First-principles data

According to r2SCAN+U, MnOF2 (Cc) has an atomic volume of 10.5 Å3/atom.
According to DFT-r2SCAN, tetragonal ZrGeSb (P4/nmm) has a ρ_calc of 7.45 g cm⁻³ and an electronic density of states at the Fermi level N(E_F) of 0.32 per eV per atom.
At the spin-polarised G0W0 from HSE06 (with PBEsol+U's spin-orbit coupling added) level, rutile-type CoF2 (start: HSE06) shows a HSE06+G0W0 band gap with spin-orbit coupling of 6.98 eV, a splitting between majority- and minority-spin CBMs (HSE06-based G0W0, SOC included) of 0.00 eV and an energy of the lowest unoccupied d state above the CBM (G0W0 on HSE06, with SOC) of 0.82 eV.
At the DFT-r2SCAN level, cubic MnIr2Zn (Fm-3m) shows an atomic volume of 13.6 Å3/atom.
At the DFT-r2SCAN level, ThMgCo4 (F-43m) shows an atomic volume of 14.9 Å3/atom.
At the r2SCAN+rVV10 level, Sr(OH)2 (P-3m1) shows an exfoliation energy of 23.7 meV Å⁻².
According to r2SCAN+rVV10, tetragonal LiBaVO4 (I-4) has an atomic volume of 15.2 Å3/atom.
At the DFT-HSE06 level, monoclinic Cs4V2O7 (C2/m) shows a calculated band gap of 5.13 eV.
According to DFT-r2SCAN, ThCu2P2 (Pnma) has a ρ_calc of 8.18 g cm⁻³, a cohesion energy of 5.00 eV atom⁻¹ and an electronic density of states at the Fermi level N(E_F) of 0.092 per eV per atom.
According to DFT-HSE06, tetragonal Li2SiN2 (P42/nmc) has a calculated band gap of 3.60 eV.
According to r2SCAN+rVV10, monoclinic K2CuFeCl6 (C2/m) has an enthalpy of formation of -1.54 eV atom⁻¹.
According to DFT-PBEsol, rhombohedral Tl2O (R-3m) has an atomic volume of 22.5 Å3/atom. Experimentally, it has a volume of 22.51 Å³/atom (diffraction).